Within r²SCAN, MgSr<sub>2</sub>P<sub>2</sub> (Cmc2<sub>1</sub>, #36) is found to have a refractive index for light polarized along the a axis of 2.635, a refractive index for polarisation parallel to the b-axis of 2.588 and a refractive index n<sub>c</sub> (E ∥ c) of 2.642. Within r²SCAN, langasite-type NbAl<sub>3</sub>Ca<sub>3</sub>Si<sub>2</sub>O<sub>14</sub> is found to have a n (E ⊥ c) of 1.760 and a refractive index n<sub>c</sub> (E ∥ c) of 1.811. Within r²SCAN, V<sub>3</sub>NbO<sub>10</sub> (P-4m2, #115) is found to have a n (E ⊥ c) of 2.489 and a refractive index n<sub>c</sub> (E ∥ c) of 1.858. WY<sub>2</sub>O<sub>6</sub> (P2<sub>1</sub>2<sub>1</sub>2<sub>1</sub>, #19) was studied in r²SCAN, where its refractive index for light polarized along the a axis equals 2.097, its refractive index for polarisation parallel to the b-axis equals 2.063 and its refractive index n<sub>c</sub> (E ∥ c) equals 2.064. Ga<sub>2</sub>Se<sub>3</sub> (I4<sub>1</sub>md, #109) was studied in r²SCAN and r²SCAN+rVV10, where its n (E ⊥ c) equals 2.389 and its refractive index n<sub>c</sub> (E ∥ c) equals 2.314. In the lab, Ga2Se3 (F-43m) shows a refractive index of 2.7 (Wemple-DiDomenico fit to the index from reflectance below the gap). Ag<sub>2</sub>Y<sub>2</sub>Se<sub>3</sub>S (Cm, #8) was studied in r²SCAN, where its refractive index for light polarized at θ = 1° from z and φ = 0° from x equals 2.683, its refractive index for light polarized at θ = 89° from z and φ = 180° from x equals 2.791 and its refractive index for polarisation parallel to the b-axis equals 2.818. Ga<sub>2</sub>MgTe<sub>3</sub>Se (P1, #1) was studied in r²SCAN and r²SCAN+rVV10, where its refractive index for light polarized at θ = 71° from z and φ = −61° from x equals 2.654, its refractive index for light polarized at θ = 85° from z and φ = 30° from x equals 2.702 and its refractive index for light polarized at θ = 20° from z and φ = 134° from x equals 2.766. Within r²SCAN, Bi<sub>2</sub>Sr<sub>2</sub>O<sub>5</sub> (Ima2, #46) is found to have a refractive index for light polarized along the a axis of 2.235, a refractive index for polarisation parallel to the b-axis of 2.201 and a refractive index n<sub>c</sub> (E ∥ c) of 2.172. Within r²SCAN, GaLaSe<sub>2</sub> (Pm, #6) is found to have a refractive index for light polarized at θ = 41° from z and φ = 0° from x of 3.260, a refractive index for light polarized at θ = 49° from z and φ = 180° from x of 3.300 and a refractive index for polarisation parallel to the b-axis of 3.676. Ba<sub>2</sub>Si<sub>3</sub>O<sub>8</sub> (P2<sub>1</sub>, #4) was studied in r²SCAN, where its refractive index for light polarized at θ = 83° from z and φ = 0° from x equals 1.628, its refractive index for polarisation parallel to the b-axis equals 1.634 and its refractive index for light polarized at θ = 7° from z and φ = 180° from x equals 1.653. As measured, Ba2Si3O8 (P21/c) has a refractive index of 1.645 (powder, at 589 nm, greatest principal value, immersion). ScSbSe<sub>3</sub> (R3m, #160) was studied in r²SCAN, where its n (E ⊥ c) equals 3.715 and its refractive index n<sub>c</sub> (E ∥ c) equals 2.985. Within r²SCAN, CuSrPS<sub>4</sub> (I-4, #82) is found to have a n (E ⊥ c) of 2.345 and a refractive index n<sub>c</sub> (E ∥ c) of 2.172. Within r²SCAN, Al<sub>2</sub>Ag<sub>2</sub>TeSe<sub>3</sub> (C2, #5) is found to have a refractive index for light polarized at θ = 76° from z and φ = 0° from x of 2.512, a refractive index for polarisation parallel to the b-axis of 2.565 and a refractive index for light polarized at θ = 14° from z and φ = 180° from x of 2.586. TiZr<sub>3</sub>Ba<sub>4</sub>O<sub>12</sub> (I4mm, #107) was studied in r²SCAN, where its n (E ⊥ c) equals 2.187 and its refractive index n<sub>c</sub> (E ∥ c) equals 2.176. Sr<sub>3</sub>B<sub>6</sub>O<sub>11</sub>F<sub>2</sub> (P2<sub>1</sub>, #4) was studied in r²SCAN, where its refractive index for light polarized at θ = 34° from z and φ = 180° from x equals 1.597, its refractive index for light polarized at θ = 56° from z and φ = 0° from x equals 1.639 and its refractive index for polarisation parallel to the b-axis equals 1.639. La<sub>2</sub>BaS<sub>4</sub> (I-42d, #122) was studied in r²SCAN and r²SCAN+rVV10, where its n (E ⊥ c) equals 2.573 and its refractive index n<sub>c</sub> (E ∥ c) equals 2.546. Within r²SCAN, LiAlSi2O6·H2O (P1) is found to have a refractive index for light polarized at θ = 54° from z and φ = 92° from x of 1.510, a refractive index for light polarized at θ = 36° from z and φ = −85° from x of 1.520 and a refractive index for light polarized at θ = 89° from z and φ = −177° from x of 1.526. Within r²SCAN, LaAs<sub>3</sub>O<sub>9</sub> (C222<sub>1</sub>, #20) is found to have a refractive index for light polarized along the a axis of 1.764, a refractive index for polarisation parallel to the b-axis of 1.749 and a refractive index n<sub>c</sub> (E ∥ c) of 1.684. BiAgSeS (P6<sub>3</sub>mc, #186) was studied in r²SCAN and r²SCAN+rVV10, where its n (E ⊥ c) equals 3.805 and its refractive index n<sub>c</sub> (E ∥ c) equals 3.051. Al<sub>2</sub>Ca<sub>2</sub>SiO<sub>7</sub> (P2<sub>1</sub>, #4) was studied in r²SCAN, where its refractive index for light polarized at θ = 88° from z and φ = 180° from x equals 1.675, its refractive index for light polarized at θ = 2° from z and φ = 0° from x equals 1.684 and its refractive index for polarisation parallel to the b-axis equals 1.685. Experiment gives Al2Ca2SiO7 (gehlenite, P-421m) a refractive index of 1.669 (single crystal, at 589 nm, in the basal plane, synthetic). Ag<sub>2</sub>CaSiSe<sub>4</sub> (I222, #23) was studied in r²SCAN, where its refractive index for light polarized along the a axis equals 2.790, its refractive index for polarisation parallel to the b-axis equals 2.470 and its refractive index n<sub>c</sub> (E ∥ c) equals 2.715. Within r²SCAN and r²SCAN+rVV10, AlYTe<sub>3</sub> (Ama2, #40) is found to have a refractive index for light polarized along the a axis of 2.698, a refractive index for polarisation parallel to the b-axis of 2.316 and a refractive index n<sub>c</sub> (E ∥ c) of 2.708. Within r²SCAN, Sr<sub>7</sub>H<sub>12</sub>Cl<sub>2</sub> (P-6, #174) is found to have a n (E ⊥ c) of 1.910 and a refractive index n<sub>c</sub> (E ∥ c) of 1.887. TiP<sub>2</sub>Se<sub>6</sub> (R3, #146) was studied in r²SCAN and r²SCAN+rVV10, where its n (E ⊥ c) equals 3.218 and its refractive index n<sub>c</sub> (E ∥ c) equals 2.488.